Computed values

crystal & symmetry & system & method & remark & result & observed \\
\hline
Hf2SSe3 & Pm & - & HSE06 hybrid DFT & - & theoretical smallest direct gap 1.437 eV & Hf2SSe3 (alloy, P-3m1): band gap = 1.35 eV (300 K, optical absorption edge) \\
Ni$_4$PtAl$_3$ & P4/mmm, tetragonal & - & BLYP & - & density of states within about 0.2 eV of the Fermi level 0.424 states/eV per atom & - \\
Hf2ZrN & Cmmm & - & PET-MAD-S 1.6 (machine-learned potential) & - & bulk modulus 124 GPa & - \\
Ca$_4$RhIn$_3$ & Pmm2, orthorhombic & - & r2SCAN meta-GGA & - & density of states within about 0.2 eV of the Fermi level 0.479 states/eV per atom & - \\
Y$_3$Cu$_4$Ge$_4$ & Immm, orthorhombic & -1.5% uniaxial strain along [001] & r2SCAN meta-GGA & - & volume 17 Å³ per atom & - \\
In4MnPd5 & P4/mmm & - & DFT (PBEsol) & not the ground state & volume 17 Å³ per atom & - \\
Na$_3$SF & Pm$\bar{3}$m, cubic & - & GW (G₀W₀@r²SCAN) & - & theoretical band gap 5.0 eV & - \\
In$_6$NSb$_2$PAs$_2$ & Cm, monoclinic & +1.2% biaxial strain in the (001) plane & DFT (PBEsol) & - & volume 27 Å³ per atom & - \\
Hg$_3$S$_2$Se & R3m, rhombohedral & - & r²SCAN+SOC & - & energy of formation -0.3 eV per atom & - \\
ScAgCu$_2$F$_8$ & I$\bar{4}$, tetragonal & +3.6% biaxial strain in the (001) plane & r2SCAN meta-GGA & - & largest spin moment on one atom 0.770 μB; energy relative to the unstrained cell 15.45 meV/atom; mean in-plane stress, positive in tension 5.538 GPa & - \\
Li2NiBr5 & Cm & - & HSE12 & - & net moment 0.0 μB per atom & - \\
Ti2NbSiGe5 & C2 & at 2 GPa & r²SCAN+rVV10 & - & volume 15 Å³ per atom & - \\
FePtPd$_3$Ni$_3$ & Pmm2, orthorhombic & - & SevenNet-0 (machine-learned potential) & - & volume 13 Å³ per atom & - \\
Pb$_4$SnSe$_2$Te$_3$ & R3m, rhombohedral & - & DFT-LDA & - & theoretical band gap 0.4 eV & - \\
PtPd$_3$Ni$_4$ & Cm, monoclinic & spins ferromagnetic & r2SCAN meta-GGA & doubtful: it includes the strain energy of another functional's geometry & energy of formation 0.0 eV per atom & - \\
AgCu$_3$Bi$_3$ & I4mm, tetragonal & - & HSE06 hybrid DFT & - & theoretical band gap 0.0 eV & - \\
MnCoGe & I4mm, tetragonal & - & r2SCAN meta-GGA & doubtful: it relaxed to a cell whose proportions differ from the given one's by over 8% & density of states within about 0.2 eV of the Fermi level 0.694 states/eV per atom; mean Fermi velocity 3.251 10⁵ m/s; spin polarisation near the Fermi level -60.14 %; shear modulus (Hill average) 40.62 GPa; Young's modulus (Hill average) 108.5 GPa; elastic constant C11 130.8 GPa & - \\
PbSn$_2$HgS$_4$ & P2/m, monoclinic & - & r2SCAN meta-GGA & - & energy of formation -0.4 eV per atom & - \\
TaIr3Al2 & P4/mmm & at 5 GPa & HSE06 hybrid DFT & - & bulk modulus 299 GPa & - \\
Li4H16As3PC4O12 & P1 & - & optPBE-vdW & doubtful: it includes the strain energy of another functional's geometry & energy of formation -1.1 eV per atom & - \\
Zr$_4$Pd$_4$In$_2$BiSb & I$\bar{4}$, tetragonal & +1% biaxial strain in the (001) plane & HSE06 hybrid DFT & - & volume 22 Å³ per atom & - \\
ordered In$_{0.6}$Sc$_{0.4}$N & C2/m, monoclinic & +3% uniaxial strain along [001], other dimensions held & DFT (PBEsol) & - & hole mass (harmonic mean over directions) 0.451 m_e; energy relative to the unstrained cell 11.69 meV/atom; uniaxial stress, positive in tension 10.52 GPa & - \\
FeNi$_2$Se$_4$ & C2/m, monoclinic & spins parallel & BLYP & - & net moment 0.1 μB per atom & - \\
AcCd$_2$BiO$_6$ & R3, rhombohedral & -3.6% biaxial strain in the (0001) plane & HSE06 hybrid DFT & - & strain normal to the (0001) plane 4.251 % & - \\